{"formula": "Hg2Zn3Se4Te", "sg": "R3m", "xc": "Hartree-Fock", "average volume per atom [Å3/atom]": 29.0}
{"formula": "F4La2S2Sr", "sg": "No. 139", "case": "-1% biaxial strain in the (001) plane", "xc": "AM05", "average volume per atom [Å3/atom]": 17.5}
{"formula": "AuIrMoV", "sg": "No. 47", "xc": "PET-OMat-S (machine-learned potential)", "remark": "without LO-TO splitting", "ω_max(Γ) [1/cm]": 205}
{"formula": "rock-salt SnTe", "sg": "Fm-3m", "case": "+2% biaxial strain in the (111) plane", "xc": "LDA", "average volume per atom [Å3/atom]": 31.1, "experimental value": "unstrained SnTe (Fm-3m): volume = 31.11 Å³/atom (diffraction)"}
{"formula": "MgNScZr2", "sg": "No. 123", "xc": "r2SCAN", "average volume per atom [Å3/atom]": 18.3}
{"formula": "ordered Ga0.5Al0.5As", "sg": "No. 31", "xc": "DD-PBE0", "calculated smallest valence-to-conduction band gap at the same k-point [eV]": 1.659}
{"formula": "Te6TiZr2", "sg": "No. 164", "xc": "rVV10", "C33 [GPa]": 45.56, "C44 [GPa]": 15.44, "Poisson's ratio (Voigt–Reuss–Hill average)": 0.244}
{"formula": "AlSi2Y2", "sg": "No. 71", "xc": "HISS", "wavenumber of the lowest-lying optical phonon at the Brillouin zone centre (negative if imaginary) [1/cm]": 156.0}
{"formula": "AuBNb", "sg": "No. 189", "xc": "PBEsol+DMFT", "largest lasting magnetic moment of any d shell in the paramagnetic regime [μ_B]": 0.196, "maximum instantaneous local moment of a d shell [μ_B]": 1.736, "quasiparticle mass enhancement 1/Z": 1.137}
{"formula": "CoMoN2", "sg": "P63/mmc", "xc": "PBEsol", "remark": "without LO-TO splitting", "ω_max(Γ) [1/cm]": 655}
{"formula": "ScNb2Pt6Ni3", "sg": "C2/m", "xc": "LDA", "remark": "doubtful: it includes the strain energy of another functional's geometry", "alloy formation enthalpy from the P4/mmm parent compounds ScPt2Ni and NbPt2Ni [meV/atom]": -62.39}
{"formula": "ordered Mg0.4Cd0.2Zn0.4Te", "sg": "No. 44", "xc": "HSE06", "calculated smallest valence-to-conduction band gap at the same k-point [eV]": 2.270}
{"formula": "In2SSi", "sg": "No. 166", "xc": "PET-MAD-S 1.6 (machine-learned potential)", "E_f [eV atom⁻¹]": -0.07}
{"formula": "ordered Zn0.5Hg0.5O", "sg": "No. 15", "case": "-4.5% biaxial strain in the (001) plane, other dimensions held", "xc": "optPBE-vdW", "calculated smallest valence-to-conduction band gap at the same k-point [eV]": 0.961}
{"formula": "GaMgRu", "sg": "No. 47", "xc": "HSE06", "K0 [GPa]": 110}
{"formula": "ordered Hg0.5Zn0.5Se0.75Te0.25", "sg": "No. 5", "xc": "PET-MAD-S 1.6 (machine-learned potential)", "Γ-point frequency of the computational cell's topmost phonon branch [1/cm]": 210.4}
{"formula": "Na2O4SiSr", "sg": "No. 121", "xc": "OFR2", "average volume per atom [Å3/atom]": 13.0}
{"formula": "Lu3MgO", "sg": "No. 221", "xc": "PBEsol", "E_f [eV atom⁻¹]": -1.18}
{"formula": "ordered Zr0.25Ti0.5Hf0.25O2", "sg": "No. 65", "xc": "PBEsol0", "calculated smallest valence-to-conduction band gap at the same k-point [eV]": 4.612}
{"formula": "Rh2W", "sg": "No. 63", "xc": "SevenNet-0 (machine-learned potential)", "average volume per atom [Å3/atom]": 14.6}
{"formula": "Co2Sc3Zn", "sg": "No. 123", "xc": "HSE06", "remark": "doubtful", "average volume per atom [Å3/atom]": 17.3}
{"formula": "HfTe2 (hafnium(IV) telluride)", "sg": "No. 186", "case": "at 6 GPa", "xc": "rev-vdW-DF2", "remark": "without LO-TO splitting", "ω_max(Γ) [1/cm]": 202}
{"formula": "Hf5O3Zr", "sg": "No. 157", "xc": "PET-OMat-S (machine-learned potential)", "K0 [GPa]": 154}
{"formula": "B19 AuTi", "case": "+1% biaxial strain in the (001) plane", "xc": "HSE06", "remark": "without LO-TO splitting", "ω_max(Γ) [1/cm]": 223}
{"formula": "BSe", "sg": "R-3m", "xc": "r2SCAN+D3(BJ)", "remark": "without LO-TO splitting", "ω_max(Γ) [1/cm]": 1044}
{"formula": "Cl6InSeTl", "sg": "No. 82", "case": "-2.4% uniaxial strain along [001]", "xc": "LDA", "average volume per atom [Å3/atom]": 23.9}
{"formula": "ordered Cd0.75Hg0.25SnS", "sg": "No. 8", "case": "+2% uniaxial strain along [001], other dimensions held", "xc": "HSE06", "calculated VBM–CBM gap [eV]": 0.00}
{"formula": "F6LiRu", "sg": "No. 149", "case": "+1.2% biaxial strain in the (0001) plane", "xc": "PBEsol", "average volume per atom [Å3/atom]": 12.4}
{"formula": "ordered GdNiGe0.5Si0.5", "sg": "No. 187", "xc": "r2SCAN+SOC", "N(E) within ~0.2 eV of EF [states/eV per atom]": 0.782, "largest on-site spin moment [μ_B]": 6.813, "magnitude of the largest atomic orbital magnetic moment [μ_B]": 0.020}
{"formula": "CSi9", "sg": "No. 160", "xc": "rev-vdW-DF2", "N(E) within ~0.2 eV of EF [states/eV per atom]": 0.051}
{"formula": "TiTa3Si2", "sg": "Fmm2", "case": "+0.5% biaxial strain in the (001) plane", "xc": "HSEsol", "average volume per atom [Å3/atom]": 15.6}
{"formula": "NbVFe", "sg": "Imma", "case": "+2.4% biaxial strain in the (010) plane, other dimensions held", "xc": "r2SCAN", "remark": "doubtful", "net magnetization [μ_B/atom]": 0.49}